Computed values

* AlGa2As3 (space group Imm2), (100) surface, thickness t = 4.0 Å: DFT (PBE) E_vac − E_CBM 3.7 eV
* GaTe, free-standing 2D crystal: PBE+D3(BJ) E_vac − E_CBM 3.8 eV
* GaInS3 (space group R32), (10-10) surface, thickness t = 7.4 Å: HSE06@PBE E_vac − E_CBM 4.8 eV
* ordered Ga0.5Al0.5P, (11-20) thin film, t_film ≈ 8 Å, surface ∥ parent {110}_cubic, outermost P → As: DFT (PBE) E_vac − E_CBM 4.1 eV
* demicheleite-(I) (BiSI) (space group Pnma), (010) surface, 6.2 Å film: PW91 E_vac − E_CBM 4.1 eV; vs experimental value: BiSI (Pnma): electron affinity 4.3 eV (film, nanostructure, UPS ionisation energy minus optical gap)
* zinc-blende AlP, (110) surface, thickness t = 15.6 Å: DFT (PBE) E_vac − E_CBM 4.5 eV
* ordered Sr0.6Ca0.4O (space group C2/m), (010) surface, thickness t = 5.2 Å: DFT (PBE) E_vac − E_CBM 0.9 eV
* tetragonal HgCu2I4, (101) surface, thickness t = 5.6 Å: hybrid DFT (HSE06) E_vac − E_CBM 3.9 eV
* Y2ScInN4 (space group I-4m2), (100) surface, 4.8 Å film: DFT (PBE) E_vac − E_CBM 2.4 eV
* epsilon-In2S3, (0001) surface, thickness t = 8.9 Å: PBE0@PBE E_vac − E_CBM 4.5 eV
* clinopyroxene MgGeO3 (space group C2/c), (001) surface, 10.2 Å film: HSE06@PBE E_vac − E_CBM 3.3 eV
* BiSeI (space group Pnma), (010) surface, 6.3 Å film: hybrid DFT (HSE06) E_vac − E_CBM 3.9 eV; vs experimental value: BiSeI (Pnma): electron affinity 4.1 eV (film, UPS ionisation energy minus the measured optical gap)